Simulation summary

At the BEEF-vdW level, IrCu2Al (F-43m) shows an atomic volume of 13.3 Å3/atom.
At the AM05 level, CaO ((111)-plane biaxial strain: -3%) shows an atomic volume of 13.0 Å3/atom. In experiments on unstrained CaO (Fm-3m), the volume is 13.95 Å³/atom (298 K, diffraction).
At the PBEsol level, Co4ScZn (F-43m) (uniaxial strain ∥ [111]: +3%) shows an atomic volume of 12.5 Å3/atom.
According to PET-MAD-S 1.6 (machine-learned potential), BaLaCu2Sb2 (P-3m1) has an atomic volume of 26.8 Å3/atom.
At the GAM level, MgSr4Te5 (R-3m) shows an atomic volume of 37.3 Å3/atom.
At the PET-MAD-S 1.6 (machine-learned potential) level, HgRuZr2 (P4/mmm) shows an atomic volume of 19.6 Å3/atom.
At the LDA level, AsIn4NPSb (I-4) shows an atomic volume of 24.0 Å3/atom.
At the r2SCAN level, F6Ra2Zn (P-3m1) shows an atomic volume of 15.5 Å3/atom.
At the MS-B86bl level, B4TaZr (Immm) shows an atomic volume of 9.7 Å3/atom.
At the OFR2 level, AuNaSe2Sr (P2/c) shows an atomic volume of 26.6 Å3/atom.
According to HISS, CaIn4Zn2 (I4/mmm) has an atomic volume of 23.6 Å3/atom.
At the r2SCAN level, ZrTiW4 (F-43m) shows an atomic volume of 17.8 Å3/atom.
According to r²SCAN+D3(BJ)-ATM, CdK2O4Ti (I-4) has an atomic volume of 17.0 Å3/atom.
According to MACE-MPA-0 (machine-learned potential), Mg2O4Ti (P-3m1) has an atomic volume of 11.7 Å3/atom.
At the HISS+SOC level, ordered Sn0.625Ge0.375 (P1) shows an atomic volume of 26.6 Å3/atom.
At the LDA level, Al6Hf2Ru3Ti (Imm2) shows an atomic volume of 14.7 Å3/atom.